Q: What does PET-OMat-S (machine-learned potential) give for NiV3Ta2 (R-3m, No. 166)?
A: The c44 is 74.85 GPa, the VRH Poisson's ratio is 0.333, the speed of sound (longitudinal, polycrystalline) is 5.071 km s⁻¹, the aggregate shear-wave velocity VS is 2.537 km s⁻¹ and the Debye temperature (elastic) is 346.7 K.

Q: What does r2SCAN+SOC give for InZnAu2Mg (P3m1, No. 156)?
A: The enthalpy of formation is -0.39 eV/atom.

Experiment gives RhSn2 (I4/mcm) a volume of 19.37 Å³/atom (diffraction).
Task: estimate the GGA-PBEsol result for RhSn2 (Fm-3m).
Answer: mean atomic volume 21.0 Å^3/atom

Q: What does HSE give for Ni4CdSc (F-43m, No. 216)?
A: The mean atomic volume is 13.3 Å^3/atom.

In experiments on unstrained Si (diamond cubic, Fd-3m), the density is 2.34 g/cm³ (293 K).
Q: What does r²SCAN give for Si (C2/m, No. 12) (+1.5% biaxial strain in the (001) plane)?
A: The a is 14.04 Å, the lattice constant b is 3.906 Å, the length of lattice vector c is 6.276 Å, the mass density is 2.185 g/cm³, the mean nearest-neighbour distance is 2.345 Å and the minimum first-shell distance around Si is 2.314 Å.

Q: What does PET-MAD-S 1.6 (machine-learned potential) give for Al2AuPt2Ru (P-4m2, No. 115)?
A: The enthalpy of formation is -0.26 eV/atom.

Q: What does EAM (force field) give for CoFe2 (P-3m1, No. 164) (+3% biaxial strain in the (0001) plane, other dimensions held)?
A: The energy relative to the unstrained structure is 26.61 meV atom⁻¹ and the mean in-plane normal stress in the tension-positive convention is 11.50 GPa.

Task: estimate the PBEsol0+SOC result for CaAsH (P2_1/m, No. 11) (on the lattice of SrAsH) (remark: without LO-TO splitting).
Answer: top zone-centre optical mode 2003 1/cm

Task: estimate the GGA-PBEsol result for Zn3Mg2Se4Te (R3m, No. 160) (-2.4% uniaxial strain along [1-100]).
Answer: mean atomic volume 24.8 Å^3/atom

Task: estimate the GGA-PBEsol result for Pt4SeS3 (I-42m).
Answer: enthalpy of formation -0.39 eV/atom

Task: estimate the LDA result for MgHg3S2Te2 (R3m) (remark: doubtful: it includes the strain energy of another functional's geometry).
Answer: enthalpy of formation -0.44 eV/atom

Q: What does r2SCAN+SOC give for KRb3Tl2I6 (C2) (remark: doubtful: it includes the strain energy of another functional's geometry)?
A: The enthalpy of formation is -1.48 eV/atom.

Q: What does Stillinger-Weber (force field) give for CdZn2Se2S (Cc)?
A: The modulus of rigidity (Hill average) is 33.81 GPa, the polycrystalline Young's modulus (Hill) is 87.16 GPa, the highest phonon frequency at q = 0 for the cell used in the calculation is 432.7 1/cm, the excess enthalpy over a mechanical mixture of Cc CdZn2Se3 and Cc CdZn2S3 is 6.218 meV atom⁻¹, the VRH Poisson's ratio is 0.289 and the speed of sound (longitudinal, polycrystalline) is 4.717 km s⁻¹.

Q: What does GGA-PBEsol give for IrRuGeSi (P4mm, No. 99)?
A: The enthalpy of formation is -0.36 eV/atom.

Task: estimate the HSE result for Ta2VCo2Ru (C2/m) (remark: without LO-TO splitting).
Answer: top zone-centre optical mode 344 1/cm

Task: estimate the HSE result for Cu3Li (Pm-3m, No. 221).
Answer: electronic DOS in a window of about ±0.2 eV centered on the Fermi energy 0.294 states/eV per atom

Q: What does GGA-PBEsol give for Li2CsTeI (I4mm, No. 107) (remark: without LO-TO splitting)?
A: The top zone-centre optical mode is 348 1/cm.

Q: What does rVV10 give for PtZrHfSe6 (P3m1, No. 156)?
A: The mean atomic volume is 24.7 Å^3/atom.

Q: What does HISS give for GaAlZnSe2STe (P1, No. 1)?
A: The conduction-band effective mass is 0.24 m_e.

Experimentally, unstrained Na3Sb (α, P63/mmc) has a band gap of 1.1 eV.
Task: estimate the revM06 result for cubic Na3Sb (-1% uniaxial strain along [001]).
Answer: theoretical band gap 2.68 eV

Task: estimate the DD-r2SCANH result for KAg2VO4 (I-42m) (at 2.5 GPa).
Answer: theoretical band gap 3.10 eV

Task: estimate the GGA-PBEsol result for Ta3CN2 (Amm2, No. 38).
Answer: lowest q = 0 optical phonon frequency ν_opt (minus sign if imaginary) 130.4 1/cm

Q: What does r2SCAN+SOC give for GaAl4N2As3 (R3m) (-0.75% biaxial strain in the (0001) plane)?
A: The mean atomic volume is 17.3 Å^3/atom.

Q: What does N12 give for SnCdS2 (C2/m, No. 12)?
A: The mean atomic volume is 21.9 Å^3/atom.